First-principles data

Si$_{3}$As$_{4}$ [P-43m, No. 215] | TASK | calculated min. direct gap: 1.189 eV
GaAuSe$_{2}$ [P4$_{2}$/m, No. 84], (110) in-plane biaxial strain of +2% | WC | calculated min. direct gap: 2.683 eV
Al$_{2}$Ga$_{2}$N$_{3}$P [Cmm2, No. 35], (001) in-plane biaxial strain of +1% | r2SCAN meta-GGA | calculated min. direct gap: 0.517 eV
ZnAl2Se4 [P-42m], +1.5% uniaxial strain along [110] | PBEsol+U | calculated min. direct gap: 2.005 eV; vs expt.: unstrained ZnAl2Se4 (I-4): band gap 3.52 eV (13 K, optical energy gap)
ordered Ba$_{0.75}$Sr$_{0.25}$C$_{2}$ [C2, No. 5], +1.8% shear deformation between [100] and [010] | r2SCAN meta-GGA | calculated min. direct gap: 2.641 eV
Ga$_{4}$PAs$_{2}$Sb [P-4m2, No. 115] | MS1 | calculated min. direct gap: 0.518 eV
SnAlTe$_{3}$ [P-31m, No. 162] | DD-r2SCANH+SOC | calculated min. direct gap: 1.227 eV
OsSrNa$_{2}$O$_{6}$ [Fm-3m, No. 225] | HSE06 hybrid DFT | calculated min. direct gap: 1.955 eV
FePTe [P2$_{1}$/c, No. 14] | HSE06 hybrid DFT | calculated min. direct gap: 1.933 eV
VLi$_{2}$CsO$_{4}$ [I-42m, No. 121] | HSE12+SOC | calculated min. direct gap: 5.733 eV
Ti2Pt2GeSi [R3m] | rSCAN | calculated min. direct gap: 1.409 eV
GaInCu$_{2}$Se$_{4}$ [I-42m, No. 121] | HSE06 hybrid DFT | calculated min. direct gap: 0.827 eV
Sr2ZnO3 [Immm], on the lattice of Ca2ZnO3 | r2SCAN meta-GGA | calculated min. direct gap: 3.908 eV
AlGa$_{2}$N$_{3}$ [C222$_{1}$, No. 20] | DD-RSH-CAM | calculated min. direct gap: 4.456 eV; vs expt.: AlGa2N3 (alloy, P63mc): band gap 4.09 eV (film, photoluminescence peak)
Sr$_{2}$SCl$_{2}$ [P-3m1, No. 164], at the lattice parameters of Ca$_{2}$SCl$_{2}$ | rVV10 | calculated min. direct gap: 3.649 eV
CaPb$_{2}$S$_{3}$ [P-3m1, No. 164] | r2SCAN meta-GGA | calculated min. direct gap: 1.477 eV